DFT results

At the vdW-DF-cx level, C15 Mo2Hf shows a total magnetic moment per atom of 0.00 μB/atom.
According to revTPSS, KCu4AsS4 (P21) has a formation energy per atom of -0.30 eV per atom.
Measurements on Sn2Rh (I4/mcm) find a volume of 19.37 Å³/atom (diffraction). According to B3LYP, Sn2Rh (I4/mcm, no. 140) has an atomic volume of 20.6 A^3/atom.
According to SCAN, Reuss's bound, as under hydrostatic pressure, 1T-TiSe2 has an incompressibility of 22 GPa.